Simulation summary

With Tersoff (force field), we obtain for Ge-III a shear modulus (Hill average) of 22.03 GPa, a Young's modulus (Hill average) of 54.14 GPa, an energy relative to the lonsdaleite structure of 484.7 meV/atom, a Poisson's ratio (Hill average) of 0.229, a Vickers hardness (empirical estimate) of 3.327 GPa and a longitudinal speed of sound in a polycrystal of 3.364 km/s. As measured, Ge (Fd-3m) has a shear modulus of 54.8 GPa, a Young's modulus of 138 GPa, a microindentation hardness of 7.644 GPa and a longitudinal speed of sound of 5400 m/s (low frequency). As measured, Ge (diamond cubic, Fd-3m) has a Poisson's ratio of 0.278 (125 to 375 K). With PET-OMat-S (machine-learned potential), we obtain for wurtzite CdO (+3% biaxial strain in the (11-20) plane) a lowest optical phonon at the zone centre (negative if imaginary) of 51.60 cm⁻¹. With PBEsol, we obtain for Hf2 O8 Sn1 Ti1 [P4̄2m, No. 111] a computed band gap of 3.14 eV. Calculations on Ga2Al2SbPAs2 [Aem2] with PBEsol yield a mean electron mass of 0.14 m_e. With MACE-MPA-0 (machine-learned potential), we obtain for NbC [P-6m2] a volume of 11.8 Å³/atom. As measured, NbC (Fm-3m) has a volume of 11.16 Å³/atom (diffraction). Calculations on ordered In₀.₄Al₀.₆N [R3̄m, No. 166] (+2.4% biaxial strain in the (0001) plane, other dimensions held) with LDA yield a computed band gap of 1.49 eV. Calculations on Al4 As1 P1 Sb2 [Cm, No. 8] with PET-OMAD-S (machine-learned potential) (remark: without LO-TO splitting) yield a top optical phonon of 398 cm-1. Calculations on Sr2HfTiO6 [Amm2] with PBE yield a hole mass (harmonic mean over directions) of 1.326 m_e. Calculations on Ge5SnN8 [F-43m] with HSE06@PBE yield a computed smallest direct gap of 2.580 eV. With PBEsol, we obtain for PNbSb2O10 [Pm] an energy of formation of -1.71 eV/atom. With PBE, we obtain for an atomically thin sheet of Ge1 I2 La1 Y1 a mean electron mass of 0.25 m_e. With PBEsol, we obtain for O5 Ta2 [Pbam, No. 55] a lattice constant a of 5.703 Å, a lattice constant b of 11.96 Å, a lattice constant c of 3.572 Å, a density of 6.024 g/cm³, a mean distance to the nearest neighbour of 1.864 Å and a shortest distance from Ta to another atom of 1.821 Å. In the lab, O5 Ta2 (orthorhombic) shows a density of 8.02 g/cm³ (theoretical density).